Ti<sub>2</sub>Nb<sub>2</sub>CuZn in P4mm by DFT (r2SCAN) -> density 7.15 g/cm³, cohesive energy 4.68 eV/atom, states at Fermi level 0.852 per eV per atom
Cd displaced from its lattice site in AlAs at +0.5% strain by DFT (PBEsol) -> energy of the Frenkel pair 3.84 eV, pair's relaxation volume -6.51 Å³
sulvanite Cu<sub>3</sub>VS<sub>4</sub> by hybrid DFT (HSE06) -> calculated least direct gap 2.38 eV
750 °C-grown Ge with 10^20.02/cm³ Ga doping by our DFT code (r2SCAN) -> log10 of the holes per cm³ 20.02, log10 of the solubility per cm³ 20.85, supersaturation -0.594 eV
HfO2: monoclinic HfO2 with 3 H added, in charge state +1, structure 9bb198 by our DFT code (PBEsol) -> energy from the start -1.20 eV
CuBeBr<sub>3</sub> in C222 by hybrid DFT (HSE06) -> calculated least direct gap 3.97 eV
ZrAu2Hg in Fm-3m by DFT (r2SCAN) -> density 14.86 g/cm³, cohesive energy 3.64 eV/atom, states at Fermi level 0.375 per eV per atom
FeSi-type OsSi in P2<sub>1</sub>3, (110) slab by DFT (r2SCAN) -> work function 5.3 eV
Rh on Rh(100), at 750 K and 25 ML/s by VASP (PBE) -> terrace barrier 0.800 eV, descent barrier 1.03 eV, log10 of the islands per cm² 12.47, seed left bare at 1 ML 24.0 %, atoms swapped into the seed 0.0 %
Si: the Si(001) surface with 2 Ge, 1 Si and 2 H added, structure 04d966 by our DFT code (PBEsol) -> energy from the start -1.77 eV
GaAlSeS<sub>2</sub> in P-3m1, (0001) slab by band alignment in G0W0 (on r2SCAN's bands) -> ionisation energy by G0W0 8.37 eV, electron affinity by G0W0 at the most stable face 5.28 eV
zinc-doped GaSb with a dopant concentration of 10^20.28 cm⁻³, annealed at 550 °C after growth at 700 °C, an anion share of 0.85 and a hydrogen partial pressure of 10^−0.5 bar by HSE (33% exact exchange) defect energies in mass action -> log10 of the holes per cm³ 20.27, log10 of the compensating charge per cm³ 18.54, log10 of the solubility per cm³ 20.60, supersaturation -0.189 eV
Zn<sub>2</sub>GaSe<sub>3</sub>Br in P1 by the study of doping limits (r2SCAN+rVV10, against HSE06's band edges) -> p-type doping limit above the valence-band top 1.03 eV, n-type doping limit below the conduction-band bottom 0.90 eV, lower doping limit 0.90 eV
Al<sub>2</sub>H<sub>3</sub>F<sub>3</sub> in R32 by DFT (r2SCAN) -> formation energy -1.9 eV/atom
NiInSn in R-3m by DFT (r2SCAN) -> magnetic moment 0.0 μB/atom
CsRb<sub>2</sub>BN<sub>2</sub> in P6<sub>3</sub>/mmc by r2SCAN+rVV10 -> formation energy -0.6 eV/atom
Lu<sub>5</sub>Ir<sub>3</sub> in P6<sub>3</sub>/mcm by DFT (r2SCAN) -> density 13.97 g/cm³, energy above competing phases 39 meV/atom, cohesive energy 6.27 eV/atom, states at Fermi level 0.45 per eV per atom
NiAs-type PtSn, (10-10) slab by DFT (PBE) -> work function 4.3 eV
anti-ThCr2Si2-type La<sub>2</sub>BiO<sub>2</sub> by r2SCAN+rVV10 -> formation energy -3.0 eV/atom
GaAs–AlAs alloy (40% AlAs) doped with Be to 10^17.6 cm⁻³ and grown at 600 °C at anion share 0.5 by VASP (PBEsol with hybrid band edges) -> log10 of the holes per cm³ 17.52, supersaturation -0.425 eV
LaGdAl2O6 in R32 by DFT (r2SCAN) -> formation energy -3.6 eV/atom
TaOI2 in C2/m by HSE06+D3 -> volume 26 Å³/atom [experiment: volume = 26.61 Å³/atom (293 K, diffraction)]
TlScSe<sub>2</sub> in P-3m1, (0001) slab by r2SCAN+rVV10 -> surface energy 0.3 J/m2
K<sub>2</sub>LiAlF<sub>6</sub>:Cr3+ (8 GPa) by our DFT code and PySCF (periodic CASCI) -> ²E level 1.932 eV, ⁴T2 absorption 2.029 eV, Stokes shift of ⁴T2 0.351 eV, emission energy 1.678 eV